Q: What does DFT (PBEsol) give for Sr2Cu3ZnSn4 (space group C222, no. 21)?
A: The DOS within ~0.4 eV of EF is 0.348 states/eV per atom.

Q: What does MACE-MPA-0 (machine-learned potential) give for a Ga-on-Zn substitution (Ga_Zn) in BaSr4Zn (space group P4/mmm, no. 123) (1/4 substitution)?
A: The substitution energy E_sub is -0.41 eV.

Q: What does DFT (r2SCAN) give for La2CrGa6 (space group Fm-3m, no. 225) (remark: not the ground state)?
A: The atomic volume is 20.7 Å^3/atom.

Q: What does rev-vdW-DF2 give for a Ca-on-Mg substitution (Ca_Mg) in MgMoN2 (space group P6_3/mmc, no. 194) (1/8 substitution) (remark: doubtful: it includes the strain energy of another functional's geometry)?
A: The substitution energy E_sub is -0.08 eV.

Task: estimate the DFT (PBEsol) result for a Ca2Hf3O8(100) slab (space group C2/m, no. 12) (film thickness 10.5 Å) (remark: doubtful: two programs disagree under PBEsol).
Answer: electron affinity χ 1.05 eV

Q: What does DFT (PBEsol) give for the (010) surface of Hg2ZnS3 (space group Cmc21) (3.5 Å film)?
A: The specific surface energy is 0.23 J/m².

Task: estimate the rev-vdW-DF2 result for In substituting for Pd (4-fold site) in Sc2IrPd3Si4 (space group C222) (1 in 9).
Answer: DOS within ~0.4 eV of EF 0.447 states/eV per atom

Q: What does DFT (PBEsol) give for a Cd-on-Sb substitution (Cd_Sb) (site 2 of 3) in Ba2Rh3PdSb4 (space group C222, no. 21) (1/12 substitution)?
A: The substitution energy E_sub is 1.08 eV.

Q: What does PET-OMAD-S+D3(BJ) (machine-learned potential) give for Al2SnI6 (space group R3)?
A: The formation enthalpy is -0.83 eV per atom.

Q: What does rev-vdW-DF2 give for a Ga-on-Zn substitution (Ga_Zn) in HfIr2Zn (space group Fm-3m, no. 225) (1/8 substitution) (remark: doubtful)?
A: The DOS within ~0.4 eV of EF is 0.425 states/eV per atom.

Q: What does r2SCAN+D3(BJ) give for Al2TeSe4 (space group I4/m)?
A: The atomic volume is 25.6 Å^3/atom.

Task: estimate the DFT (r2SCAN) result for RuCo4Al4Si (space group Amm2, no. 38) (remark: doubtful: it includes the strain energy of another functional's geometry).
Answer: formation enthalpy -0.59 eV per atom

Task: estimate the DFT (LDA) result for a neutral vacant Si site (Va_Si) (site 2 of 5) in GeSi4 (space group I-4m2, no. 119) (50-atom simulation cell).
Answer: total magnetic moment per cell 0.069 μB and maximum spin magnetic moment on a single atom 0.011 μB

Q: What does rev-vdW-DF2 give for CuAl2Se3I (space group Cm)?
A: The conduction-band effective mass is 0.17 m_0.

Q: What does hybrid DFT (HSE06) give for a Nb-on-Ti substitution (Nb_Ti) in TiIrRhIn (space group I-4m2, no. 119) (1/8 substitution)?
A: The substitution energy E_sub is 0.99 eV.

Q: What does rVV10 give for a Cl-on-S substitution (Cl_S) (site 3 of 3) in In7GaSe5S3 (space group P3m1, no. 156) (1/12 substitution) (remark: doubtful: the moment doesn't fit the electron count, so bands are partly filled on this k-mesh)?
A: The total magnetic moment per cell is 0.556 μB and the maximum spin magnetic moment on a single atom is 0.061 μB.

Task: estimate the HSEsol result for a BaCaZn(010) slab (space group C2/m, no. 12) (film thickness 4.4 Å).
Answer: calculated band gap Eg 0.00 eV

Task: estimate the DFT (PBEsol) result for a Ti2Se(110) slab (space group C2/m, no. 12) (film thickness 9.8 Å).
Answer: specific surface energy 1.52 J/m²

Task: estimate the HISS result for Ni substituting for Pt (next to 2 Cu and 10 Pt) in Pt8Cu (space group I4/mmm) (12.5% Ni).
Answer: DOS within ~0.4 eV of EF 0.517 states/eV per atom, spin polarisation in the vicinity of the Fermi level -6.97 % and maximum spin magnetic moment on a single atom 1.533 μB

Task: estimate the hybrid DFT (HSE06) result for a Pd3CuIn2(110) slab (space group P4/mmm, no. 123) (film thickness 9.2 Å).
Answer: work function 4.58 eV

Q: What does SCAN give for a neutral vacant Y site (Va_Y) in MgYPd2 (space group P4/mmm, no. 123) (32-atom simulation cell)?
A: The DOS within ~0.4 eV of EF is 0.409 states/eV per atom.

Task: estimate the PBEsol+DMFT result for B2 NiMn (space group Pm-3m).
Answer: max. long-lived d moment (PM state) 3.638 μB and maximum equal-time d-shell moment 3.770 μB

Q: What does DFT (PBEsol) give for a La3W2N6(101) slab (space group I4/mmm, no. 139) (film thickness 7.8 Å)?
A: The work function is 3.00 eV.

Task: estimate the PET-OMat-S (machine-learned potential) result for PrMo2Si2C (space group P4/mmm, no. 123).
Answer: atomic volume 16.3 Å^3/atom
Measurements on it find a volume of 16.01 Å³/atom (295 K, diffraction).

Q: What does hybrid DFT (HSE06) give for a Cu2SiTe3(010) slab (space group Fdd2, no. 43) (film thickness 6.2 Å) (remark: doubtful)?
A: The work function is 5.21 eV.

Task: estimate the DFT (r2SCAN) result for a Hg-on-Ga substitution (Hg_Ga) (site 2 of 2) in VGa3 (space group I4/mmm, no. 139) (1/27 substitution).
Answer: DOS within ~0.4 eV of EF 0.282 states/eV per atom

Task: estimate the DFT (r2SCAN) result for a Sn-on-Si substitution (Sn_Si) (next to 6 Cu and 3 Mg) in MgCuSi (space group P31m, no. 157) (1/9 substitution).
Answer: substitution energy E_sub 0.17 eV

Task: estimate the DFT (PBEsol) result for a Sc5CoNi4(110) slab (space group P4/mmm, no. 123) (film thickness 8.8 Å).
Answer: specific surface energy 1.50 J/m²

Q: What does r2SCAN+rVV10 give for a neutral C interstitial (C_i) in Nb3Ru (space group Fm-3m, no. 225) (32-atom simulation cell)?
A: The DOS within ~0.4 eV of EF is 0.572 states/eV per atom.

Q: What does hybrid DFT (HSE06) give for a P-on-Sn substitution (P_Sn) in Sn2TiO4 (space group P4_2/mbc, no. 135) (1/8 substitution) (remark: doubtful: the cells may be in different spin or electronic states, so their differences needn't come from the stated change)?
A: The calculated maximum gap around the Fermi energy is 0.503 eV, the total magnetic moment per cell is 0.000 μB and the maximum spin magnetic moment on a single atom is 0.227 μB.
In experiments on Sn2TiO4 (P42/mbc), the optical gap is 1.5 eV (roughly, the onset of the photovoltage, at an unstated temperature, by surface photovoltage spectroscopy, on a powder).

Q: What does PET-OMAD-S (machine-learned potential) give for a neutral native N interstitial (N_i) in TaNbN2 (space group P-3m1, no. 164) (36 atoms per supercell, pure elements as reference)?
A: The ΔEf is 2.44 eV.

Q: What does PET-OMat-S (machine-learned potential) give for a neutral Y-on-Sc antisite (Y_Sc) (site 2 of 2) in YSc3Al2N6 (space group P2/m, no. 10) (24 atoms per supercell, pure elements as reference)?
A: The ΔEf is 0.57 eV.